Calculated properties

GFN1-xTB (tight binding) run on CSi5 (Imm2, No. 44), at a pressure of 2 GPa finished: atomic volume = 17.5 A^3/atom
PBE run on Zr2HfSiO8 (P-4m2, No. 115) finished: atomic volume = 11.0 A^3/atom
PET-MAD-S 1.6 (machine-learned potential) run on In2GaTe2Se (Immm), +1.5% uniaxial strain along [010] finished: atomic volume = 27.3 A^3/atom
PBEsol run on ordered Ba0.5Sr0.5HfO3 (R3m, No. 160) finished: atomic volume = 14.0 A^3/atom
EAM (force field) run on face-centered cubic gold, +1.5% (001) biaxial strain finished: atomic volume = 16.9 A^3/atom [experiment: unstrained Au (Fm-3m): volume 16.88 Å³/atom (293 K, diffraction)]
LDA run on Ga3Al2As5 (R3m) finished: atomic volume = 22.3 A^3/atom
r2SCAN run on CoCu2Sn (P-6m2) (remark: not the ground state; doubtful: the run may have ended in a false, metastable or unconverged electronic or spin state) finished: atomic volume = 16.3 A^3/atom
SevenNet-0 (machine-learned potential) run on SiO2 (silica) (I4_1/amd, No. 141), +3% (100) biaxial strain finished: atomic volume = 9.1 A^3/atom [experiment: unstrained SiO2 (P3221): volume 12.58 Å³/atom (298 K, diffraction)]
MACE-MPA-0 (machine-learned potential) run on rock-salt LaAs (Fm-3m), -3% biaxial strain in the (001) plane finished: atomic volume = 28.3 A^3/atom [experiment: unstrained LaAs (Fm-3m): volume 28.72 Å³/atom (diffraction)]
LDA run on ordered Sn0.875Ge0.125O (Cm, No. 8) finished: atomic volume = 16.4 A^3/atom
r2SCAN run on PdPt2NiSi4 (Pm) finished: atomic volume = 14.3 A^3/atom
r2SCAN+D3(BJ) run on SnTiS2Se2 (P3m1, No. 156) finished: atomic volume = 22.7 A^3/atom
GFN1-xTB (tight binding) run on ordered W0.25Mo0.75S2 (Pmm2, No. 25), -1.5% (010) biaxial strain (remark: doubtful: it relaxed to a cell whose proportions differ from the given one's by over 8%) finished: atomic volume = 17.1 A^3/atom
revPBE run on β-germanium nitride (P6_3/m, No. 176) finished: atomic volume = 13.2 A^3/atom
EAM (force field) run on Cu2AgPt (P2/m, No. 10), +1% (001) biaxial strain finished: atomic volume = 13.8 A^3/atom
r2SCAN run on ordered Mg0.125Zn0.875S0.75Se0.25 (P3m1, No. 156) finished: atomic volume = 20.7 A^3/atom
SevenNet-l3i5 (machine-learned potential) run on Hg3Sb2 (Pn-3m) finished: atomic volume = 33.9 A^3/atom
PBEsol run on ordered Ba0.5Sr0.5MnO3 (P6_3/mmc, No. 194), +2% (0001) biaxial strain (remark: not the ground state) finished: atomic volume = 12.5 A^3/atom
MACE-MPA-0 (machine-learned potential) run on Ni2SiAl (P4/mmm, No. 123) finished: atomic volume = 11.5 A^3/atom
GFN1-xTB (tight binding) run on In2GaAlP4 (Cm) finished: atomic volume = 23.8 A^3/atom
PBEsol run on AlGa2In3N6 (Cm, No. 8) finished: atomic volume = 13.2 A^3/atom
Stillinger-Weber (force field) run on ordered Cd0.625Zn0.375S0.125Se0.875 (R3m, No. 160), -1.2% (0001) biaxial strain finished: atomic volume = 24.9 A^3/atom
PBEsol run on MgZnSc4Se8 (F-43m) finished: atomic volume = 23.8 A^3/atom
MACE-MPA-0 (machine-learned potential) run on α-PbO2-type SnO2 (Pbcn), at 6 GPa finished: atomic volume = 11.9 A^3/atom [experiment: SnO2 (P42/mnm) at ambient pressure: volume 11.91 Å³/atom (diffraction)]